1. CuPF4 (space group R-3m): SevenNet-0 (machine-learned potential) ΔHf -1.32 eV per atom
2. ordered Sn0.5Ge0.5P (space group No. 122): PBE ΔHf 0.14 eV per atom
3. SnZnO2 (space group No. 36): LDA (remark: doubtful: it includes the strain energy of another functional's geometry) ΔHf -1.40 eV per atom
4. ZrNbSi2 (space group No. 26): PET-OMAD-S (machine-learned potential) ΔHf -0.85 eV per atom
5. fct FePt: AM05 (remark: doubtful: it includes the strain energy of another functional's geometry) ΔHf -0.21 eV per atom [experiment: formation enthalpy = -45.9 kJ/mol, or -0.238 eV per atom (give or take 0.02)]
6. Pb2LaTaO6 (space group No. 12): revPBE (remark: doubtful: it includes the strain energy of another functional's geometry) ΔHf -2.19 eV per atom
7. Ru5Pt3Ag2 (space group No. 65): PET-OMat-S (machine-learned potential) ΔHf 0.36 eV per atom
8. In3GaP3Sb (space group Pm): PBE (remark: doubtful: it includes the strain energy of another functional's geometry) ΔHf -0.18 eV per atom
9. Zn3GeO4 (space group No. 160): PBE (remark: doubtful: it includes the strain energy of another functional's geometry) ΔHf -1.26 eV per atom
10. HfGeO4 (space group No. 109): PBE ΔHf -2.46 eV per atom
11. W2Re2SeTe7 (space group Pm): LDA (remark: doubtful: it includes the strain energy of another functional's geometry) ΔHf -0.09 eV per atom
12. W2S3Se, sheet: PET-MAD-S 1.6 (machine-learned potential) ΔHf -0.85 eV per atom
13. CoNi3GeSi3 (space group No. 6): PET-OMat-S (machine-learned potential) ΔHf -0.43 eV per atom
14. NiTaC2 (space group No. 62): PBE ΔHf 0.30 eV per atom
15. NaHNb2O6 (space group No. 146): PBEsol ΔHf -2.22 eV per atom
16. BiPO4 (space group Cmcm): r2SCAN ΔHf -2.09 eV per atom [experiment: BiPO4 (monoclinic, P21/c): formation enthalpy = -1173 kJ/mol]
17. MoSeTe (space group No. 187): PBE (remark: doubtful: it includes the strain energy of another functional's geometry) ΔHf -0.37 eV per atom
18. HfNb5N6 (space group Cmmm): WC ΔHf -1.52 eV per atom
19. ordered ReS1.25Te0.75 (space group No. 6): SevenNet-0 (machine-learned potential) (remark: doubtful: it includes the strain energy of another functional's geometry) ΔHf -0.26 eV per atom
20. SrZnF4 (space group No. 123): PBEsol ΔHf -2.98 eV per atom
21. Ba2NiVO6 (space group No. 225): PBE+U ΔHf -2.44 eV per atom
22. LaSb2FeO6 (space group No. 146): PBEsol ΔHf -1.76 eV per atom
23. Ta3SbN4O4 (space group No. 8): PBE (remark: doubtful: it includes the strain energy of another functional's geometry) ΔHf -1.47 eV per atom
24. CdZnSeTe (space group No. 160): PBEsol ΔHf -0.49 eV per atom